{"compound": "ordered K0.5Li0.5NbSe2", "space_group": "P-3m1", "method": "r²SCAN+rVV10", "volume [Å³/atom]": 20}
{"compound": "ordered W0.5Mo0.5BO3", "space_group": "R-3", "system": "temperature: 300, grain: 20", "method": "Boltzmann equation in r²SCAN+U", "remark": "without scattering by spins", "mean lattice thermal conductivity at 300 K by the Boltzmann equation in r2SCAN+U [W/(m K)]": 29.72, "lattice thermal conductivity in its worst direction at 300 K by the Boltzmann equation in r2SCAN+U [W/(m K)]": 25.39, "ratio of the best direction's lattice thermal conductivity to the worst's at 300 K by the Boltzmann equation in r2SCAN+U": 1.26, "mean lattice thermal conductivity in r2SCAN+U at 300 K in grains of 20 nm [W/(m K)]": 6.8}
{"compound": "Ba5P4", "space_group": "Cmce", "method": "r²SCAN+rVV10", "density [g/cm³]": 4.63, "energy above competing phases [meV/atom]": -19, "cohesive energy [eV/atom]": 4.10}
{"compound": "Li5ZnN4", "space_group": "P4/m", "method": "r2SCAN", "density [g/cm³]": 3.10, "cohesive energy [eV/atom]": 3.06, "states at Fermi level [per eV per atom]": 0.23}
{"compound": "NaTiO2", "space_group": "P63/mmc", "method": "r2SCAN", "remark": "the magnetic order is undecided", "net moment [μB/atom]": 0.0}
{"compound": "Li2GeSe3", "space_group": "Amm2", "system": "bands: hse06, direction: fastest, kelvin: 300, field: 100, length: 50", "method": "ensemble Monte Carlo (on r²SCAN's valleys corrected by HSE06)", "remark": "with couplings borrowed from higher states", "electron mobility along the field by Monte Carlo [cm²/(V s)]": 210}
{"compound": "ZnCN2", "space_group": "R-3m", "method": "r2SCAN", "volume [Å³/atom]": 11, "measured": "ZnCN2 (I-42d): volume 13.16 Å³/atom (293 K, diffraction)"}
{"compound": "Sc2ReRu", "space_group": "Fm-3m", "system": "(311) surface plane", "method": "r2SCAN", "surface energy [J/m2]": 1.2}